Simulation summary

NiRuW2, (100)-oriented slab, about 8 Å thick ({110} on the underlying tetragonal axes), with Rh for the outermost Ni
functional: r2SCAN meta-GGA
work function: 4.77 eV

SrHfPt (P4/nmm)
functional: SevenNet-0 (machine-learned potential)
remark: doubtful: it relaxed to a cell whose proportions differ from the given one's by over 8%
energy of formation: -0.71 eV per atom

InS2Te (No. 166), (11-20) slab, 13.2 Å film
functional: SevenNet-l3i5 (machine-learned potential)
surface energy: 0.16 J/m²

BiSbSc2Te6 (No. 8)
functional: r2SCAN+D3(BJ)
volume: 32.3 Å³ per atom

Hf6Sb2As (P-62m)
functional: vdW-DF
calculated band gap: 0.00 eV

Co2CuSc4 (No. 166), (10-11) slab, 11.2 Å film
functional: r2SCAN meta-GGA
work function: 3.01 eV

BaGa2O4 (No. 182)
functional: GGA-PBEsol
highest zone-centre vibration of the computed cell: 857.1 cm⁻¹

BrTe2ThTl (No. 11), (100) slab, 9.1 Å film
functional: GGA-PBEsol
surface energy: 0.07 J/m²

NiS2Te (No. 166), neutral vacant Te site (Va_Te), 28-atom cell, from the pure elements
functional: DFT-LDA
remark: doubtful: it includes the strain energy of another functional's geometry
defect formation energy: 0.02 eV

HfNbTa (No. 156)
functional: BEEF-vdW
remark: doubtful: it includes the strain energy of another functional's geometry
energy of formation: 0.06 eV per atom

BaFS (No. 12), (100) slab, 11.7 Å film
functional: GGA-PBEsol
calculated band gap: 2.10 eV
expt.: bulk BaFS (C2/m): band gap 2.7 eV (optical reflectance)

ZrTa3Ir4Si4 (Pm), Mo substituting for Ta (next to 6 Ir, 5 Si and 4 Ta), 1 in 6
functional: rev-vdW-DF2
density of states within about 0.4 eV of the Fermi level: 0.401 states/eV per atom

TaVN (P3m1), (11-20) surface, 7.5 Å film
functional: r2SCAN+SOC
work function: 3.67 eV

AlAs4In4P (No. 119)
functional: PET-MAD-S 1.6 (machine-learned potential)
lowest optical phonon at the zone centre (negative if imaginary): 46.78 cm⁻¹

Ag3Ga2Sr (No. 191), neutral vacant Sr site (Va_Sr), 36-atom cell, from the pure elements
functional: r2SCAN+D4
defect formation energy: 2.21 eV

SnAl2O4 (Ama2), neutral Sn vacancy, 42-atom cell, from the pure elements
functional: r2SCAN+rVV10
defect formation energy: 4.55 eV

Al2LaSc (No. 123), (110) slab, 12.5 Å film
functional: r2SCAN meta-GGA
density of states within about 0.2 eV of the Fermi level: 0.654 states/eV per atom

CdN2Si (No. 33), substitutional C on the N site (C_N) (site 2 of 2), 1 in 16
functional: vdW-DF2
net spin moment of the cell: 1 μB
largest spin moment on one atom: 0.416 μB

CoGeSc (No. 189), (10-10) slab, 5.5 Å film
functional: r2SCAN meta-GGA
net moment: 0.50 μB per atom

MgPSn (No. 129), (100) slab, 4.4 Å film
functional: r2SCAN meta-GGA
work function: 4.14 eV

Pt3Sr2Zn6, (10-10)-oriented slab, about 13 Å thick (on the ordered crystal's own axes), with Au for the outermost Pt
functional: GGA-PBEsol
density of states within about 0.2 eV of the Fermi level: 0.428 states/eV per atom

GeLa6Te5 (No. 12), (010) slab, 20.2 Å film
functional: HSE03
remark: doubtful: it includes the strain energy of another functional's geometry
surface energy: 0.63 J/m²

Co6MoTi (No. 123), neutral Ti-on-Co antisite defect (Ti_Co) (next to 8 Co and 4 Ti), 32-atom cell
functional: r2SCAN meta-GGA
density of states within about 0.4 eV of the Fermi level: 0.790 states/eV per atom

F6TiZn (No. 148)
functional: GGA-PBEsol
calculated smallest direct gap: 4.367 eV